Simulation summary

Compound & Symmetry & Case & Functional & Result & experiment \\
\hline
MoSi4Ti3 & Pm & - & DFT (r2SCAN) & unit-cell edge length a 4.956 Å; b 3.653 Å; cell parameter along the c axis 6.413 Å & - \\
Sc3O & R-3c & - & DFT (r2SCAN) & unit-cell edge length a 5.641 Å; cell parameter along the c axis 15.48 Å; mass per unit volume 3.524 g cm⁻³; ⟨dNN⟩ 2.243 Å; minimum distance between any two atoms 2.243 Å & - \\
Cr3N2 & R-3c & - & DFT (r2SCAN) & unit-cell edge length a 4.662 Å; cell parameter along the c axis 14.27 Å; mass per unit volume 6.828 g cm⁻³; ⟨dNN⟩ 1.911 Å; minimum distance between any two atoms 1.911 Å & - \\
Cu2HfSe3 & P-1 & chlorine dopant on a selenium site (Cl_Se) (next to 3 Cu and 3 Hf), 1 out of 12 & DFT (r2SCAN) & unit-cell edge length a 3.827 Å; b 6.922 Å; cell parameter along the c axis 9.746 Å; average distance from the dopant site to its 6 nearest neighbors 2.885 Å; change in average atomic volume 0.300 % & - \\
chalcopyrite AlCuSe2 & - & phosphorus dopant on a selenium site (P_Se), 1 out of 16 & DFT (r2SCAN) & unit-cell edge length a 5.569 Å; cell parameter along the c axis 11.08 Å; average distance from the dopant site to its 4 nearest neighbors 2.271 Å; change in average atomic volume -0.615 % & - \\
AgMg2Ni & P4/mmm & - & DFT (r2SCAN) & unit-cell edge length a 3.077 Å; cell parameter along the c axis 6.700 Å; mass per unit volume 5.631 g cm⁻³; ⟨dNN⟩ 2.692 Å; minimum distance between any two atoms 2.635 Å & - \\
Cr2O6Re & P42/mnm & - & DFT (r2SCAN) & unit-cell edge length a 4.517 Å; cell parameter along the c axis 9.012 Å; mass per unit volume 6.977 g cm⁻³; ⟨dNN⟩ 1.926 Å; minimum distance between any two atoms 1.901 Å & a = 4.542, c = 8.917 Å (X-ray powder diffraction) \\
CaCu4Zn2 & I4/mmm & - & DFT (r2SCAN) & unit-cell edge length a 6.405 Å; cell parameter along the c axis 4.979 Å; mass per unit volume 6.912 g cm⁻³; ⟨dNN⟩ 2.504 Å; minimum distance between any two atoms 2.435 Å & - \\
Al9Mo3Ti4 & P4/mmm & - & DFT (r2SCAN) & unit-cell edge length a 5.520 Å; cell parameter along the c axis 8.124 Å & - \\
ScInSe2 & R3m & Sb substituting for Se (site 1 of 2), 1 in 26 & DFT (r2SCAN) & unit-cell edge length a 3.905 Å; average distance from the dopant site to its 3 nearest neighbors 3.007 Å & - \\
Hf3Se5Sn2Te5 & P1 & - & r2SCAN+D3(BJ) & unit-cell edge length a 3.874 Å; b 6.630 Å; cell parameter along the c axis 17.10 Å & - \\
HgO2Zn & I-42d & - & DFT (r2SCAN) & unit-cell edge length a 5.016 Å; cell parameter along the c axis 9.215 Å & - \\